DFT results

1. hexagonal VKSe<sub>2</sub>(11-20) slab (P6<sub>3</sub>/mmc), 3.5 Å slab: PBEsol+SOC (remark: doubtful: the cells may differ in a second way, such as a distortion that only some of them made, so their differences needn't come from the stated change) work function 3.5 eV
2. rhombohedral TaSe<sub>2</sub> (R-3m), atomically thin sheet, number of layers: 1: optB88-vdW cleavage energy E<sub>cl</sub> 0.4 J m⁻²
3. rhombohedral Al<sub>5</sub>Co<sub>2</sub>(11-20) slab (R-3m), 4.1 Å slab: PBEsol+DMFT max. long-lived d moment (PM state) 0.850 μB, largest equal-time local magnetic moment of any d shell 1.516 μB, quasi-particle mass in units of the bare band mass 2.904
4. half-Heusler NiTiGe(110) slab (F-43m), 9.9 Å slab: GW (G₀W₀@r2SCAN) (remark: doubtful) calculated E<sub>g</sub> (direct) 0.468 eV
5. monoclinic Co<sub>3</sub>Ge<sub>4</sub> (C2/m): PBEsol V/N 14 Å³ per atom
6. CsK3H4S2Se2 (P1): PBE0 median optical transition energy E<sub>med</sub> 9.598 eV
7. tetragonal ZnNbSc<sub>2</sub>(110) slab (P4/mmm), 6.5 Å slab: HSE06 calculated bandgap energy 0.0 eV
8. cubic LaK<sub>2</sub>O<sub>6</sub>At(110) slab (Fm-3m), 9.2 Å slab: HSE06 calculated E<sub>g</sub> (direct) 1.983 eV
9. TiPt (Pnma): EAM (force field) (remark: doubtful: it relaxed to a cell whose proportions differ from the given one's by over 8%) V/N 16 Å³ per atom [experiment: TiPt (Pm-3m): volume 16.26 Å³/atom (diffraction)]
10. CoScC<sub>2</sub>, slab model of the (100) surface, ~12 Å thick, outermost Co replaced by Ir: rev-vdW-DF2 work function 4.6 eV
11. monoclinic Sn<sub>4</sub>Cu<sub>2</sub>Ni(001) slab (C2/m), 15.4 Å slab: r2SCAN average nearest-neighbour interatomic distance 2.593 Å, film thickness measured between the outermost atomic centers 13.49 Å, shortest interatomic distance 2.520 Å
12. Hf2Ta5NbC8 (R3m): PBEsol mean density of states in a window of roughly ±0.4 eV centred on E<sub>F</sub> 0.284 states/eV per atom
13. orthorhombic Ag<sub>3</sub>AsS<sub>4</sub> (Pmn2<sub>1</sub>): MVS calculated highest occupied to lowest unoccupied eigenvalue gap 1.283 eV
14. orthorhombic GaHf<sub>3</sub>O (Cmcm): r2SCAN V/N 16 Å³ per atom
15. SrRu2O6 (P-31m), Cs substituting for Sr, 12.5% Cs: r2SCAN a 5.267 Å, lattice constant c 5.204 Å, average distance from the impurity site to the 6 nearest atoms 2.727 Å, atomic volume change ΔΩ/Ω<sub>0</sub> 2.115 %
16. tetragonal Al<sub>4</sub>NiPt<sub>2</sub>Ru (I4/mmm), neutral Ru-on-Ni antisite, 32-atom cell, chemical potentials of the pure elements: HSE06 (remark: doubtful: it includes the strain energy of another functional's geometry) defect formation enthalpy ΔH<sub>f</sub> -1.0 eV
17. tetragonal AlPd<sub>2</sub>Y<sub>3</sub> (P4/mmm): WC mean density of states in a window of roughly ±0.2 eV centred on E<sub>F</sub> 0.646 states/eV per atom
18. trigonal Sn<sub>2</sub>TaS<sub>4</sub>Se<sub>2</sub> (P-3m1), neutral Sn interstitial, 36 atoms per supercell: r2SCAN+D3(BJ) maximum atomic displacement in the host lattice 0.619 Å
19. tetragonal TaHfGe (I4/mmm): PBEsol V/N 18 Å³ per atom
20. tetragonal AgCa<sub>2</sub> (I4/mmm), Mg on the Ag site, 1 out of 9: rMS-RPBEl (remark: doubtful: it includes the strain energy of another functional's geometry) substitutional energy 0.6 eV
21. rhombohedral Co<sub>3</sub>U (R-3m): HSE06 mean density of states in a window of roughly ±0.4 eV centred on E<sub>F</sub> 0.724 states/eV per atom
22. monoclinic Ni<sub>9</sub>Hf<sub>2</sub>Mg (C2/m), Co on the Ni site (site 2 of 3), 1 out of 27: PBEsol mean density of states in a window of roughly ±0.4 eV centred on E<sub>F</sub> 1.015 states/eV per atom, spin polarisation of the electronic states near the Fermi level -15.76 %, largest on-site spin moment 1.573 μB
23. BeSiAs2 (Pmn21): SOGGA11 polycrystalline shear modulus in the Voigt-Reuss-Hill approximation 48.74 GPa, aggregate Young's modulus Y (VRH) 122.5 GPa, highest Γ-point phonon frequency of the simulation cell 564.9 cm-1, ν<sub>H</sub> 0.257, longitudinal sound velocity v<sub>l</sub> (polycrystalline) 6.014 km s⁻¹, v<sub>t</sub> (polycrystal) 3.442 km s⁻¹
24. cubic NbTi<sub>3</sub>N<sub>4</sub> (Pm-3m), Bi on the Nb site, 1 out of 4: r2SCAN+D3(BJ) mean density of states in a window of roughly ±0.4 eV centred on E<sub>F</sub> 0.399 states/eV per atom
25. monoclinic Zn<sub>6</sub>SeTe<sub>5</sub> (Cm), Hg on the Zn site (site 3 of 6), 1 out of 18: SCAN+rVV10 (remark: doubtful: it includes the strain energy of another functional's geometry) substitutional energy 0.8 eV
26. orthorhombic Ru<sub>2</sub>Si(010) slab (Pnma), 6.0 Å slab: PBEsol mean density of states in a window of roughly ±0.2 eV centred on E<sub>F</sub> 0.954 states/eV per atom
27. tetragonal Pd<sub>9</sub>MoMg<sub>2</sub> (P4/mmm), neutral Pd-on-Mo antisite, 48 atoms per supercell: PBEsol mean density of states in a window of roughly ±0.4 eV centred on E<sub>F</sub> 0.836 states/eV per atom
28. B2PAs (I-42d), (110) surface, 8.2 Å film: HSE06 surface energy 1.9 J m⁻²
29. monoclinic Zn<sub>3</sub>HgMg<sub>2</sub>S<sub>6</sub> (Cm): B1WC calculated largest gap near E<sub>F</sub> 2.677 eV, calculated highest occupied to lowest unoccupied eigenvalue gap 2.677 eV
30. trigonal Mo<sub>2</sub>TiSe<sub>6</sub> (P3m1), As on the Se site (site 6 of 6), 1 out of 24: rVV10 mean density of states in a window of roughly ±0.4 eV centred on E<sub>F</sub> 0.369 states/eV per atom
31. MgCd2Zn2O5 (Cm), Fe substituting for Zn (site 2 of 2), 1 in 6: r2SCAN substitutional energy 0.4 eV
32. monoclinic Sn<sub>3</sub>WS<sub>4</sub>Se<sub>4</sub> (Cm), neutral vacant S site (site 2 of 3), 24-atom cell, chemical potentials of the pure elements: WC (remark: doubtful: it includes the strain energy of another functional's geometry) defect formation enthalpy ΔH<sub>f</sub> 1.8 eV